BPO4 in C2221 | hybrid DFT (HSE06) | magnetic moment: 0.0 μB/atom
Cd2FeO4 in Pbam | r2SCAN+U | magnetic moment: 0.6 μB/atom
ZnIn2Se4 in I-4 | hybrid DFT (HSE06) | calculated band gap: 1.9 eV [observed: band gap = 1.82 eV]
La3Rh3As4 in I-43d | DFT (r2SCAN) | density: 7.84 g/cm³ | energy above competing phases: 258 meV/atom | cohesive energy: 4.99 eV/atom | states at Fermi level: 0.64 per eV per atom
MgCO3 in Pmmn | DFT-PBE | magnetic moment: 0.0 μB/atom
Ni2Fe3F10 in C2/m | r2SCAN+U | volume: 12 Å³/atom
Mn2F5 in Pc | r2SCAN+U | largest atomic moment: 4.05 μB | magnetisation: 0.00 T | lead of parallel spins over the best other order: -15 meV per magnetic atom
Ti3GaB2 in P2/m | DFT-PBE | formation energy: -0.7 eV/atom
LuB2C in P4/mbm | DFT (r2SCAN) | formation energy: -0.4 eV/atom
CrSeCl in Pmmn | r2SCAN+rVV10 | formation energy: -1.2 eV/atom
CrHfN2 in R-3m | DFT (r2SCAN) | shear modulus: 173 GPa | Young's modulus: 426 GPa
Cs3Cr2I3Br6 in R3m | DFT-PBE | formation energy: -1.2 eV/atom
CsAg2Sb in I41/amd | DFT (r2SCAN) | bulk modulus: 24 GPa
Mn6Pt9Ga4 in C2/m | DFT (r2SCAN) | formation energy: -0.7 eV/atom
CaMgGe in Pnma | DFT (r2SCAN) | volume: 23 Å³/atom
MgB2O4 in Pc | the learned potential PET-MAD | height above the crystal of the lowest other structure found, as a learned potential alone relaxes both: -11 meV per atom
Rb2NaTaS4 in C2 | DD-r2SCANH with spin-orbit coupling | calculated band gap: 4.9 eV
SrZnO2 in Pnma | r2SCAN+rVV10 | bulk modulus: 106 GPa
RbCuThTe3 in Cmcm | r2SCAN+rVV10 | calculated band gap: 1.3 eV
Tl2CdTe2 in R-3m | hybrid DFT (HSE06) | calculated band gap: 0.0 eV
Fe9Ge3O16 in Pm | r2SCAN+U | volume: 11 Å³/atom
Ag3F8 in P-1 | hybrid DFT (HSE06) | calculated least direct gap: 2.26 eV
Sr2FeMoO6 in C2/m | r2SCAN+U | density: 5.61 g/cm³ [observed: Sr2FeMoO6 (double perovskite, P4/mmm): density = 5714 kg/m³]
Heusler Ru2TiSi | r2SCAN+rVV10 | shear modulus: 153 GPa | Young's modulus: 387 GPa